Crystal, Symmetry, System, Method, Remark, Result, experiment
PdIrBaO6, "P312, No. 149", (0001) plane strained biaxially by -2.4%, r2SCAN, -, "largest spin moment on one atom 1.221 μB; energy relative to the unstrained cell 11.01 meV/atom; mean in-plane stress, positive in tension -4.880 GPa", -
NbIn3O4, "Imm2, No. 44", -, PBEsol, -, calculated band gap 1.23 eV, -
hawleyite (CdS), -, -, PET-OMAD-S+D3(BJ) (machine-learned potential), -, volume 24.0 Å³ per atom, volume = 24.81 Å³/atom (diffraction)
YScCu2Ge2, P3m1, -, HSE12s+SOC, -, calculated band gap 0.00 eV, -
Zn2CdBeTe4, "P-4m2, No. 115", -, PBEsol, -, volume 27.8 Å³ per atom, -
Al2SeSCl2, "P-1, No. 2", -, revTPSS, doubtful, electron effective mass 0.48 electron masses, -
RuSrBa2O6, "I4/m, No. 87", "-1.5% biaxial strain in (001), no Poisson relaxation", r2SCAN, not the ground state; without LO-TO splitting, highest zone-center phonon 758 cm⁻¹, -
AlAuTa, "P63/mmc, No. 194", -, r2SCAN+SOC, -, density of states within about 0.2 eV of the Fermi level 0.609 states/eV per atom, -
InGa2BN4, Pm, -, HSE06, -, calculated band gap 2.21 eV, -
MoGeSi, P-62m, -, PBEsol, -, formation energy 0.05 eV per atom, -
ordered In0.8Ga0.2As0.6Sb0.4, "R3m, No. 160", (11-20) plane strained biaxially by +1%, optB88-vdW, -, "energy relative to the unstrained cell 1.560 meV/atom; mean in-plane stress, positive in tension 0.767 GPa", -
AlGa6P3As4, "R3m, No. 160", -, r2SCAN, -, lowest optical phonon at the zone centre (negative if imaginary) 39.41 cm⁻¹; mean lattice thermal conductivity at 300 K 33.70 W/(m K); lattice thermal conductivity across the c axis at 300 K 38.77 W/(m K); lattice thermal conductivity along the c axis at 300 K 23.55 W/(m K); mean lattice thermal conductivity at 300 K with a single isotope of each element 34.57 W/(m K), -
BiInS3, P21/m, -1.6% biaxial strain in the (010) plane, PBEsol, -, static dielectric constant 32.2, -
SnGeSi4, "P3m1, No. 156", -, r2SCAN, -, calculated smallest direct gap 0.531 eV, -
GaNiPtHf, "F-43m, No. 216", -, PBEsol+DMFT, -, largest lasting moment of a d shell in the paramagnet 0.116 μB; largest instantaneous moment of a d shell 0.994 μB; mass enhancement of the quasiparticles 1.212, -
Mo2HfN, "P4/nmm, No. 129", -, r2SCAN, -, lowest optical phonon at the zone centre (negative if imaginary) 86.97 cm⁻¹, -
Hg3BeTeS3, "R3m, No. 160", "ε_[1-100] = -2.4%, uniaxial", HSE06, without LO-TO splitting, highest zone-center phonon 513 cm⁻¹, -
V5Ge, "Cmmm, No. 65", -, r2SCAN, -, density of states within about 0.4 eV of the Fermi level 0.924 states/eV per atom, -
BeGeAs2, "I-42d, No. 122", -, PBEsol+D3(BJ), -, volume 19.1 Å³ per atom, -
LiNbO3-type TiZnO3, -, (0001) plane strained biaxially by +1.5%, r2SCAN, -, calculated smallest direct gap 3.369 eV, unstrained TiZnO3 (R-3): band gap = 3.1 eV
As2Se3, C2/m, -0.5% uniaxial strain along [010], r2SCAN+rVV10, -, calculated smallest direct gap 0.809 eV, "unstrained As2Se3 (phase not stated): smallest direct gap = 2.0 eV (single crystal, 300 K, optical absorption)"
AuCaH3, "R3m, No. 160", -, r2SCAN, -, electron effective mass 0.33 electron masses, -
Mg5STe4, I-4m2, -, PET-OMAD-S (machine-learned potential), -, elastic constant C44 16.76 GPa; Poisson's ratio (Hill average) 0.353; longitudinal speed of sound in a polycrystal 3.894 km/s; transverse speed of sound in a polycrystal 1.855 km/s; elastic Debye temperature 198.1 K, -
InLuS2, "R3m, No. 160", -, HSE06, -, calculated smallest direct gap 2.563 eV, -
As2SO6, "C2/c, No. 15", -, HSE06, -, electron effective mass 2.10 electron masses, -
Ti2GeSi3, P4/mmm, -, BEEF-vdW, -, volume 14.7 Å³ per atom, -
Ta3WCo2, Fmm2, "+1.5% biaxial strain in the (001) plane, other dimensions held", HSE06, -, calculated band gap 0.00 eV, -
In4Pt3, "Cmmm, No. 65", -, PBEsol, -, lowest optical phonon at the zone centre (negative if imaginary) 53.54 cm⁻¹; electron-phonon coupling constant λ 0.336; electrons' mean free path at 300 K 11.60 nm, -
GaBrI2, C2/m, at 1.5 GPa, rVV10, without LO-TO splitting, highest zone-center phonon 267 cm⁻¹, -
CuRuZr4, "Cmmm, No. 65", "+1% biaxial strain in (100), no Poisson relaxation", r2SCAN, without LO-TO splitting, highest zone-center phonon 222 cm⁻¹, -
WTi2Si6, "C222, No. 21", -, SevenNet-0 (machine-learned potential), -, formation energy -0.55 eV per atom, -
Li5NBr2, Immm, at 12 GPa, LDA, -, volume 12.6 Å³ per atom, -